Pt2Al3 (space group P-3m1), at 8 GPa | DFT-PBE | lattice constant a 4.172 angstrom | c lattice constant 5.157 angstrom | density 10.06 g/cm³ | avg. NN distance rNN 2.489 angstrom | minimum distance from Pt to its nearest neighbors 2.473 angstrom | longest Pt–X distance (X = first-shell neighbor) 2.957 angstrom [measured: Pt2Al3 (Ni2Al3 type, P-3m1) at ambient pressure: a = 4.207, c = 5.173 Å (powder XRD with LaB6 standard); Pt2Al3 (phase not stated) at ambient pressure: density = 9.862 g/cm³ (phase stable below 1794 K, X-ray)]
InFeCrO4 (space group R3m) | PET-OMat-S (machine-learned potential) | bulk modulus K 144 GPa
ordered Sn0.5Si2.5N4 (space group Pm), on the lattice of GeSi5N8 | HSE06@PBE | calculated bandgap 4.73 eV
WSSe (space group P-6m2), -1% biaxial strain in the (0001) plane | GFN1-xTB (tight binding) | directional harmonic mean hole mass ⟨1/mh*⟩⁻¹ 1.176 m0 | strain energy per atom 2.321 meV/atom | average in-plane stress (tensile positive) -2.212 GPa
cadmium selenide (space group Fm-3m) | RPBE | volume per atom 24.5 A^3/atom [measured: CdSe (P63mc): volume = 28.05 Å³/atom (diffraction)]
ordered Zr0.25Hf0.5Ti0.25Si (space group Pmm2) | PET-OMAD-S (machine-learned potential) (remark: without LO-TO splitting) | maximum zone-center phonon frequency (no LO-TO splitting) 369 1/cm
MnFe2Co4Ni5 (space group Pmmm), +3.6% uniaxial strain along [001], other dimensions held | DFT (LDA) | calculated bandgap 0.00 eV
SrV2P2O10 (space group Fdd2) | DFT (r2SCAN) | calculated band gap on the k-point mesh, which may exceed the true gap (0 if below 0.1 eV) 0.83 eV